Benchmark for monoclinic CuF2

Cohesive energy: calculated: RPA, on the r²SCAN structure 3.32 eV/atom; the RPA on formation and cohesion (on r²SCAN's orbitals) 3.32 eV/atom; r²SCAN+rVV10 3.82 eV/atom; r2SCAN 3.72 eV/atom | measured: 3.55 eV per atom (heats of formation)
Density: calculated: PBEsol 4.9 g/cm³; PBE 4.602 g/cm³; r²SCAN+U 4.92 g/cm³; r²SCAN+rVV10 4.98 g/cm³; r²SCAN+D4 4.94 g/cm³; HSE06 4.75 g/cm³; r2SCAN 4.9 g/cm³ | measured: 4.85 g/cm³
Volume: calculated: rVV10 11.98 Å³/atom; PET-OMATPES (a learned potential that was trained on r²SCAN), at its own relaxed structure and not DFT's 11.36 Å³/atom; r²SCANh 11.39 Å³/atom; r2SCAN 11.48 Å³/atom; OFR2 11.38 Å³/atom; vdW-DF3-opt2 11.73 Å³/atom; vdW-DF-cx 11.68 Å³/atom; PBEsol 11.47 Å³/atom; r²SCAN+D4 11.37 Å³/atom; HSE06 11.83 Å³/atom; PBE 12.21 Å³/atom; LDA 10.8 Å³/atom; revTPSS 11.79 Å³/atom; B3LYP 12.16 Å³/atom | measured: 11.57 Å³/atom (diffraction); 11.45 Å³/atom (diffraction)